DFT results

WC-type MoP, (11-20) surface, d<sub>slab</sub> = 11.2 Å | DFT-PBEsol | calculated energy band gap: 0.00 eV [experiment: bulk MoP (P-6m2): band gap 0 eV (a metal, no gap)]